First-principles data

Task: estimate the HSE06 result for Cu2CdGeS4 (C2).
Answer: mean atomic volume 20.2 Å³/atom
As measured, Cu2CdGeS4 (Pmn21) has a volume of 19.85 Å³/atom (diffraction).

Q: What does HSEsol+SOC give for orthorhombic Nb2NiV (Ama2, No. 40) (uniaxially strained by -0.8% along [010])?
A: The electronic DOS in a window of about ±0.2 eV centered on the Fermi energy is 0.706 states/eV per atom.

Q: What does r²SCAN+rVV10 give for triclinic C12H14MnN4O14 (P-1, No. 2)?
A: The net spin moment is 0.11 Bohr magnetons per atom.

Q: What does PET-MAD-S 1.6 (machine-learned potential) give for Ir4CuZnGa2 (P4/mmm)?
A: The mean atomic volume is 13.4 Å³/atom.

Q: What does LMBJ give for tetragonal In2N4ScY (I-4m2, No. 119) (constrained to the YScGa2N4 lattice)?
A: The hole eff. mass (directional harmonic avg.) is 0.786 m0.

Q: What does r²SCAN give for orthorhombic Ti3W (Immm, No. 71)?
A: The enthalpy of formation is 0.03 eV per atom.

Task: estimate the MACE-MPA-0 (machine-learned potential) result for LuFeGe2 (Cmcm) (-4.5% biaxial strain in the (001) plane).
Answer: mean atomic volume 17.4 Å³/atom

Task: estimate the r²SCAN result for MoSi2 (P6422) (on the lattice of TaSi2).
Answer: median energy of optical transitions 2.649 eV

Task: estimate the HISS+SOC result for rhombohedral cesium monoxide (R-3m, No. 166) (constrained to the Rb2O lattice) (remark: doubtful: it relaxed to a cell whose proportions differ from the given one's by over 8%).
Answer: calculated band gap Eg 3.14 eV
In the lab, Cs2O (phase not stated) shows a band gap of 2.0 eV (film, n-doped surface layer).

Q: What does PBEsol give for TiTa6Nb2 (P-3m1)?
A: The mean atomic volume is 17.5 Å³/atom.

Q: What does r²SCAN give for trigonal Ge2MgSSe2 (P-3m1, No. 164)?
A: The mean atomic volume is 21.0 Å³/atom.

Q: What does MS0 give for rhombohedral HfLu2MgO6 (R3, No. 146)?
A: The median energy of optical transitions is 9.944 eV.